First-principles data

1. Zn2HfGeO6 in R3: SevenNet-l3i5 (machine-learned potential) volume 10.9 Å³/atom
2. wurtzite ZnSe in P63mc, +1.6% uniaxial strain along [0001]: PBE mean transverse strain -0.347 %
3. Sc3InGa2N6 in #8: r2SCAN+rVV10 hole mass (harmonic mean over directions) 0.698 m_e
4. ordered IrGe0.125Si0.875 in #8, lattice parameters set to Ni8GeSi7 values: r²SCAN density of states within about 0.4 eV of the Fermi level 0.304 states/eV per atom
5. BaSr2Nb3O9 in P4/mmm, +1.6% biaxial strain in the (110) plane: PBEsol calculated band gap 0.00 eV
6. SrPbZr2O6 in #38: MACE-MPA-0+D3(BJ) (machine-learned potential) bulk modulus 125 GPa
7. cubic SrTiO3: PBE volume 12.3 Å³/atom [experiment: volume 11.91 Å³/atom (diffraction)]
8. ScInGa2O6 in #146, under biaxial strain of +1.5% in the (0001) plane, other dimensions fixed: SevenNet-0+D3(BJ) (machine-learned potential) energy relative to the unstrained cell 6.923 meV/atom, mean in-plane stress, positive in tension 6.466 GPa